{"compound": "W3Ag intermetallic", "space_group": "No. 221", "method": "DFT (PBEsol)", "atomic volume [Å^3/atom]": 15.6}
{"compound": "SiC", "space_group": "P3m1", "method": "DFT (PBEsol)", "elastic stiffness constant C33 [GPa]": 501.5, "elastic stiffness constant C44 [GPa]": 129.4, "Poisson's ratio (Voigt–Reuss–Hill average)": 0.180, "speed of sound (longitudinal, polycrystalline) [km s⁻¹]": 11.76, "polycrystalline shear wave velocity [km s⁻¹]": 7.347, "elastic Debye temperature θ_D [K]": 1092, "experiment": "SiC (3C, F-43m): Debye temperature = 1200 K (quoted as acoustic-phonon Debye temperature, approximate); SiC (phase not stated): Poisson's ratio = 0.17 (dense ceramic), longitudinal speed of sound = 12.2 km/s (ceramic, average over several tests, plate impact tests), transverse speed of sound = 7.74 km/s (ceramic, SiC-B grade, density 3.23 g/cm3)"}
{"compound": "TaNbMo2 intermetallic", "space_group": "No. 10", "method": "MACE-MPA-0 (machine-learned potential)", "compression modulus [GPa]": 253}
{"compound": "TiHfCP", "space_group": "No. 156", "method": "DFT (PBE)", "near-Fermi-level density of states (DOS, window half-width ≈ 0.2 eV) [states/eV per atom]": 0.583, "average band velocity magnitude at E_F [10⁵ m/s]": 2.923}
{"compound": "indium gallium aluminum arsenide InGa2AlAs4", "space_group": "No. 115", "method": "PBE+D3", "atomic volume [Å^3/atom]": 24.6}
{"compound": "AlB2-type yttrium diboride", "system": "at 3 GPa", "method": "DFT (PBE)", "near-Fermi-level density of states (DOS, window half-width ≈ 0.2 eV) [states/eV per atom]": 0.321, "average band velocity magnitude at E_F [10⁵ m/s]": 6.072}
{"compound": "SnPbTe2", "space_group": "P4/mmm", "method": "WC", "atomic volume [Å^3/atom]": 32.8}
{"compound": "B1 rubidium chloride", "method": "DFT-LDA", "compression modulus [GPa]": 22, "experiment": "bulk modulus = 15.6 GPa (NaCl structure, 298 K, adiabatic)"}
{"compound": "rock-salt magnesium sulfide", "space_group": "No. 225", "system": "uniaxial [001] strain of +3%", "method": "SevenNet-0 (machine-learned potential)", "atomic volume [Å^3/atom]": 18.0, "experiment": "unstrained MgS (Fm-3m): volume = 17.61 Å³/atom (diffraction)"}
{"compound": "rhombohedral Sb", "space_group": "R-3m", "system": "+0.5% uniaxial strain along [1-100]", "method": "DFT (PBEsol)", "atomic volume [Å^3/atom]": 29.9, "experiment": "unstrained Sb (R-3m): volume = 29.99 Å³/atom (78 K, diffraction)"}
{"compound": "hcp magnesium", "space_group": "No. 194", "method": "DFT (PBEsol)", "near-Fermi-level density of states (DOS, window half-width ≈ 0.2 eV) [states/eV per atom]": 0.375, "average band velocity magnitude at E_F [10⁵ m/s]": 10.37, "Hill-averaged shear modulus G_H [GPa]": 20.23, "Young's modulus (Voigt–Reuss–Hill average) [GPa]": 51.56, "elastic stiffness constant C11 [GPa]": 67.15, "elastic stiffness constant C12 [GPa]": 27.98, "experiment": "shear modulus = 17.4 GPa (hcp), Young's modulus = 44.7 GPa (hexagonal, 298 K), C11 = 59.2 GPa (hexagonal, single crystal, 298 K, adiabatic), C12 = 25.6 GPa (single crystal, 298 K, adiabatic, ultrasonic pulse)"}
{"compound": "magnesium indium carbide Mg3InC", "space_group": "No. 221", "method": "DFT (PBEsol)", "heat of formation [eV atom⁻¹]": 0.13}
{"compound": "marcasite-type osmium diphosphide", "method": "DFT (PBE)", "CBM effective mass [m_e]": 0.82}
{"compound": "ε-hafnium dihydride", "space_group": "No. 139", "method": "WC", "near-Fermi-level density of states (DOS, window half-width ≈ 0.2 eV) [states/eV per atom]": 0.164, "average band velocity magnitude at E_F [10⁵ m/s]": 5.140}
{"compound": "Heusler HfCu2Al", "method": "DFT-LDA", "heat of formation [eV atom⁻¹]": -0.37}
{"compound": "sphalerite zinc telluride", "system": "at 0.5 GPa", "method": "DFT (PBEsol)", "atomic volume [Å^3/atom]": 27.6, "experiment": "ZnTe (F-43m) at ambient pressure: volume = 28.22 Å³/atom (diffraction)"}